Simulation summary

* Fe2RuNiB2 in Fmm2: PET-OMat-S (machine-learned potential) average volume per atom 9.7 Å^3/atom
* double perovskite MgLa$_2$TiO$_6$, +3% [100] uniaxial strain: MACE-MPA-0+D3(BJ) (machine-learned potential) average volume per atom 12.4 Å^3/atom [measured: unstrained MgLa2TiO6 (P21/c): volume = 12.10 Å³/atom (diffraction)]